First-principles data

We ran r²SCAN on CuZnCr₄Se₈ [F-43m] and found that its bulk modulus is 79 GPa.
We ran PBEsol on full-Heusler Co₂FeGe and found that its net spin moment is 1.36 μB per atom. In experiments on Co2FeGe (Fm-3m), the saturation moment per atom is 1.498 μB (polycrystal, saturation magnetization).
When Ag2MgSnSe4 [P-42m] is calculated with AFQMC on cohesion (with the RPA's size correction), the E_coh (AFQMC) is 3.219 eV per atom and the proportion of the cohesion energy arising from correlation effects is 44 %.
When SrMg(CO₃)₂ [R-3] is calculated with HSE06, the calculated minimum direct energy gap is 7.27 eV.
When the (10-10) surface of YPt2B [P6222] is calculated with r²SCAN, the surface energy σ is 1.83 J m⁻².
When TiVP [Pnma] is calculated with r2SCAN+rVV10, the average volume per atom is 13.6 Å³/atom.
When Ag₂In₂GeS₆ [Cc] is calculated with r²SCAN, the bulk modulus is 37 GPa.
We ran r2SCAN+D4 on C₂S₇Cl₆ [P-1] and found that its calculated band-gap energy is 3.05 eV.
We ran r2SCAN+U on NaDyTi₂O₆ [Pmn2₁] and found that its density is 5.71 g/cm3 and its formation energy with respect to competing phases is 28 meV/atom.
When KGaTe₂ [I-42d] is calculated with r2SCAN+rVV10, the energy of the α-NaFeO₂-type polymorph relative to this structure is 186 meV/atom.
When α-copper(II) metavanadate is calculated with r2SCAN+U+rVV10, the shear modulus G is 50 GPa and the Young modulus is 129 GPa.
We ran r²SCAN on Ba3Zr2S7 [I4/mmm] and found that its average volume per atom is 26.9 Å³/atom. Experiment gives Ba3Zr2S7 (I4/mmm) a volume of 26.55 Å³/atom (295 K, diffraction).
When a (110)-oriented surface of Al₂BiP [I-42d] is calculated with r2SCAN+rVV10, the ionization potential (IP) is 5.13 eV.
We ran r²SCAN on Ni₉SiSb₂ [P4/mmm] and found that its calculated band-gap energy is 0.00 eV.
We ran HSEsol on CdAsP [Pna2₁] and found that its average volume per atom is 24.5 Å³/atom.
When Hf₆NiAl₂ [P-62m] (temperature: 300) is calculated with r²SCAN, the four-phonon contribution to the total scattering rate of heat-carrying phonons at room temperature (BTE, r2SCAN) is 9.3 % and the phonon mean free path at 50% cumulative lattice thermal conductivity at room temperature (BTE, r2SCAN) is 27.4 nm.
We ran r2SCAN+rVV10 on the (20-21) surface of Mn3N [P6322] and found that its surface energy σ is 1.93 J m⁻².
We ran r²SCAN on KHCO2 [Cmcm] and found that its density is 2.04 g/cm3, its formation energy with respect to competing phases is 96 meV/atom and its cohesive energy E_c is 4.67 eV per atom.
We ran HSE06 on Cu₂HgSiSe₂S₂ [C2] and found that its calculated minimum direct energy gap is 1.20 eV and its calculated band gap including spin-orbit coupling is 1.19 eV.
We ran r²SCAN on Sr₂Ir₃O₈ [R-3m] and found that its shear modulus G is 45 GPa and its Young modulus is 120 GPa.
We ran diffusion Monte Carlo on cohesion (with LDA's fixed nodes, against r2SCAN+rVV10) on NaCl-type barium sulphide and found that its change in cohesive energy on going from DFT to diffusion QMC is -0.28 eV per atom.
We ran HSE06 with spin-orbit coupling on ZrTaSb [I4/mmm] and found that its calculated band-gap energy is 0.00 eV.
When a (001)-oriented surface of K2NiF4-type Sr₂MnO₄ is calculated with r²SCAN, the ionization potential (IP) is 3.74 eV.
When Nd₂NiSb₂ [P6₃mc] is calculated with r2SCAN+rVV10, the average volume per atom is 26.2 Å³/atom.
We ran r²SCAN on a (032)-oriented surface of lithium zinc orthogermanate [Pc] (remark: may be polar) and found that its surface energy σ is 0.97 J m⁻².
We ran r2SCAN+rVV10 on Hg2ZnS3 [Cmc21] and found that its net spin moment is 0.00 μB per atom.
When Ba3Sn2O7 [I4/mmm] is calculated with derived from AFQMC on cohesion (with the RPA's size correction), the correlation contribution to E_coh is 2.11 eV per atom.
When the (001) surface of TeCl [C2/m] is calculated with r2SCAN+rVV10, the ionization potential (IP) is 6.85 eV.
When bismuth magnesium titanate [R3] is calculated with r²SCAN, the density is 7.72 g/cm3, the formation energy with respect to competing phases is 14 meV/atom and the cohesive energy E_c is 5.05 eV per atom.
When tetragonal spinel trimanganese tetroxide is calculated with r2SCAN+U, the ΔE = E(FM) − E(lowest order, noncollinear included) is 44 meV per magnetic atom.
We ran PBEsol+DMFT at 600 K with a fixed double counting, paramagnetic on Mn₃Fe₅ [Cmmm] and found that its charge gap of the paramagnetic DMFT solution is 0.0 eV, its maximum root-mean-square z component of the instantaneous local moment in DMFT is 3.20 μB and its maximum single-axis long-lived local moment of the paramagnetic phase from DMFT is 2.79 μB.
We ran the RPA on the spins' coupling (on r2SCAN+U's orbitals) on LiFeGeO4 [Imma] and found that its FM stabilisation energy in the random-phase approximation (RPA) is -7 meV per magnetic atom.